Calculated properties

Mg4Mo3WN8 in Imm2, -3% biaxial strain in the (001) plane by PBEsol => volume 9 Å³ per atom
Sr4SbAsBr2 in No. 11 by PBEsol => volume 34 Å³ per atom
BaAu2HfTe4 in No. 23 by r2SCAN => volume 35 Å³ per atom
TiNi4Zn2Ge in No. 71 by PBEsol => volume 12 Å³ per atom
ZrIr2Si in No. 63, biaxial ε_∥ = -1.5%, (010) plane by PBEsol => volume 15 Å³ per atom
Cu2HgSnSeTe3 in No. 40 by PBEsol => volume 28 Å³ per atom
MnGa2SbO8 in No. 65, external pressure of 15 GPa by PBEsol => volume 10 Å³ per atom
MoN in P63/mmc, +1.6% uniaxial strain along [1-100] by PET-OMat-S (machine-learned potential) => volume 10 Å³ per atom [experiment: unstrained MoN (P63mc): volume 10.01 Å³/atom (diffraction)]
LiCuAg3Zn4 in No. 44, biaxial ε_∥ = +0.5%, (010) plane by HISS => volume 15 Å³ per atom
Sc3Sb2Te in No. 12, ordered C2/m structure by r2SCAN => volume 26 Å³ per atom
CoNi6Sb in No. 123, biaxial ε_∥ = +1%, (110) plane by PET-OMat-S (machine-learned potential) => volume 12 Å³ per atom
B19 TiPt by WC => volume 15 Å³ per atom [experiment: TiPt (Pm-3m): volume 16.26 Å³/atom (diffraction)]
W2Mo2SSe7 in No. 156, biaxial ε_∥ = +0.5%, (0001) plane by rev-vdW-DF2 => volume 20 Å³ per atom
NbPt3S3Se5 in P3m1, +0.75% uniaxial strain along [0001] by rVV10 => volume 22 Å³ per atom
Ru2AgCu5 in No. 156, -1.5% uniaxial strain parallel to [0001] by MS-B86bl => volume 13 Å³ per atom
Co3Pt4Cu in P4/mmm by MACE-MPA-0 (machine-learned potential) => volume 14 Å³ per atom
Mn2Co3Si in No. 194 by HSE06 => volume 13 Å³ per atom
La4PdO7 in No. 12, -1.5% uniaxial strain parallel to [100] by MACE-MPA-0+D3(BJ) (machine-learned potential) => volume 15 Å³ per atom [experiment: unstrained La4PdO7 (C2/m): volume 15.51 Å³/atom (diffraction)]
MgCoNi3O8 in No. 166 by r2SCAN => volume 10 Å³ per atom
Sr2Pb2SiGe in No. 74 by MACE-MPA-0 (machine-learned potential) => volume 31 Å³ per atom
TaPt in No. 51 by optB88-vdW => volume 16 Å³ per atom
CrRhNi2 in F222, -1.2% biaxial strain in the (001) plane by PBEsol (remark: doubtful: it relaxed to a cell whose proportions differ from the given one's by over 8%) => volume 11 Å³ per atom
Ga2InP3 in No. 156 by MACE-MPA-0 (machine-learned potential) => volume 23 Å³ per atom
MgTaOs2 in No. 123 by SevenNet-0 (machine-learned potential) (remark: doubtful: it relaxed to a cell whose proportions differ from the given one's by over 8%) => volume 17 Å³ per atom